Computed values

We ran LDA on antifluorite Na₂Se (external pressure of 0.5 GPa) and found that its cell volume per atom is 24 Å³/atom. Experimentally, Na2Se (Fm-3m) at ambient pressure has a volume of 26.31 Å³/atom (diffraction).
We ran PET-OMat-S (machine-learned potential) on half-Heusler YNiBi (F-43m) and found that its cell volume per atom is 23 Å³/atom.
We ran PBEsol on cubic antiperovskite Sr₃NSb (external pressure of 1 GPa) and found that its lattice parameter a is 5.099 angstrom, its volumetric mass density is 4.993 g/cm3, its mean NN distance is 2.761 angstrom, its shortest center-to-vertex distance in the Sr coordination polyhedron is 2.549 angstrom, its d_max from Sr to its first coordination shell is 2.549 angstrom and its volumetric strain is -1.867 %. As measured, Sr3NSb (cubic antiperovskite, Pm-3m) at ambient pressure has a = 5.173 Å.
When GaBAs2 (P-4m2) (-2.4% biaxial strain in the (001) plane) is calculated with PBEsol, the elastic stiffness c44 is 81.27 GPa, the strain energy is 13.07 meV per atom, the mean in-plane stress σ_∥ (positive = tensile) is -4.755 GPa, the Voigt-Reuss-Hill Poisson ratio ν_VRH is 0.242, the longitudinal sound velocity v_l (polycrystalline) is 6.046 km/s and the transverse acoustic velocity v_T in polycrystalline form is 3.525 km/s.
We ran r2SCAN on trigonal SrZn₂Sb₂ (P-3m1) and found that its E_form is -0.6 eV/atom.
We ran PBE on zinc-blende SiGe (F-43m) and found that its electron effective mass m* is 0.27 m_e.
When zinc-blende CdTe (F-43m) (external pressure of 3 GPa) is calculated with PBEsol (remark: doubtful), the average ε_∞ is 9.035 and the directionally averaged long-wavelength refractive index is 3.006. In the lab, CdTe (F-43m) shows an electronic permittivity of 7.3 (single crystal, 293 K, polished on pitch, infrared reflectivity). In the lab, CdTe (F-43m) at ambient pressure shows a refractive index of 2.67 (infrared).
We ran PW91 on rock-salt InTe ((111) plane strained biaxially by -3%) and found that its electronic density of states near the Fermi level (within about 0.2 eV) is 0.440 states/eV per atom and its average Fermi velocity is 10.24 10⁵ m/s.